Hf3Zr5N8 [P-6m2], P-6m2 order with 38% unlike pairs | MACE-MPA-0 (machine-learned potential) | formation enthalpy: -1.73 eV atom⁻¹
hexagonal BN, -1% axial strain in the [11$\bar{2}$0] direction | GW (G₀W₀@PBE) | computed smallest valence-to-conduction band gap at the same k-point: 5.156 eV; vs observed: BN (hexagonal (layered), P63/mmc): smallest direct gap 6.42 eV (film, 300 K, photocurrent excitation spectroscopy)
NiAs-type PtSb [P63/mmc] | WC | electronic DOS in a window of about ±0.2 eV centered on the Fermi energy: 0.458 states/eV per atom | average Fermi velocity: 7.578 10⁵ m/s
LiAlBr4 (lithium aluminum tetrabromide), atomically thin sheet | HSE06 | conduction band minimum below the vacuum level: 3.32 eV
artroeite (H$_2$PbAlO$_2$F$_3$), (001)-plane biaxial strain: -2.4% | CHGNet 0.3.0 (machine-learned potential) | volume per atom: 11.2 Å³ per atom; vs observed: unstrained H2PbAlO2F3 (P-1): volume 11.03 Å³/atom (diffraction)
HfZr$_2$SiO$_8$ [Amm2] | MACE-MPA-0 (machine-learned potential) | lowest zone-center optical phonon frequency (negative if imaginary): -60.43 cm^-1
gamma′-Fe$_4$C [Pm$\bar{3}$m], (001)-plane biaxial strain: +3% | PBE | computed band gap: 0.00 eV
tantalum niobium sulfide TaNb$_3$S$_8$ [Cmmm] | MACE-MPA-0 (machine-learned potential) | bulk modulus B$_0$: 96 GPa
strontium hafnium zirconium nitride Sr$_2$HfZrN$_4$ [C2/m], +3% axial strain in the [100] direction | PBEsol | unit-cell edge length a: 12.25 Å | b lattice parameter: 3.316 Å | lattice constant c: 5.758 Å | mass density: 7.221 g/cc | mean nearest-neighbor separation: 2.340 Å | shortest Hf–neighbor distance in the first coordination shell: 2.244 Å
cubic SrTiO$_3$, +2% strain along the [110] axis, no transverse cell relaxation | r2SCAN+rVV10 | hole conductivity effective mass (directional harmonic mean): 1.175 mₑ | strain energy E$_s$: 5.114 meV per atom | stress along the uniaxial loading direction (positive for tension): 6.782 GPa
tungsten molybdenum sulfide WMoS$_4$ [P$\bar{6}$m2], +1.5% axial strain in the [0001] direction | GW (G₀W₀@LDA) | computed band gap: 1.44 eV; vs observed: unstrained WMoS4 (alloy, P63/mmc): band gap 1.4 eV (photoluminescence at ambient conditions)
Pb$_3$GeSSe$_7$, isolated sheet, at the lattice parameters of Sn$_3$GeSSe$_7$ | PW91 | WF: 5.81 eV
Pt [Fm-3m] | WC | electronic DOS in a window of about ±0.2 eV centered on the Fermi energy: 1.818 states/eV per atom | average Fermi velocity: 4.241 10⁵ m/s
wurtzite GaAs, (0001)-plane biaxial strain: +1.5% | GFN1-xTB (tight binding) (remark: without LO-TO splitting) | highest-frequency Γ mode without LO–TO splitting: 207 cm^-1; vs observed: GaAs (P63mc): highest zone-centre phonon 267 cm⁻¹ (nanostructure, Raman scattering at room temperature)
CaHfMoO6 [F-43m] | PBE | lowest zone-center optical phonon frequency (negative if imaginary): -176.1 cm^-1 | relative permittivity ε$_r$ (electronic contribution, averaged over directions): 6.091
barium calcium zirconium oxide BaCaZr$_2$O$_6$ [P4/mmm] | PBE (remark: without LO-TO splitting) | highest-frequency Γ mode without LO–TO splitting: 764 cm^-1
gallium aluminum phosphide Ga$_3$AlP$_4$ [Pmm2] | PBE+D3(BJ) | effective mass of electrons: 0.32 mₑ
HfTaNb2C4 [C2/m] | PBEsol | volume per atom: 11.3 Å³ per atom
Ca2Ge2Se3Te3 [Cm] | vdW-DF-cx (remark: doubtful: it includes the strain energy of another functional's geometry) | formation enthalpy: -0.69 eV atom⁻¹
rock-salt YN [Fm-3m] | LDA (remark: doubtful: the gap is so narrow that the bands may be crossed or inverted) | computed band gap: 0.07 eV; vs observed: band gap 1.5 eV
SnGeS4 [I-4], +0.8% uniaxial strain along [100] | mBJ | effective mass of electrons: 0.56 mₑ
TiSiC$_2$ [P3m1] | LDA | hole conductivity effective mass (directional harmonic mean): 0.771 mₑ
NiSbTe4 [P2/m], +0.8% biaxial strain in the (010) plane | LDA | volume per atom: 26.2 Å³ per atom
gold indium tin antimonide Au$_3$In$_5$Sn$_3$Sb [Amm2] | PBEsol | volume per atom: 25.5 Å³ per atom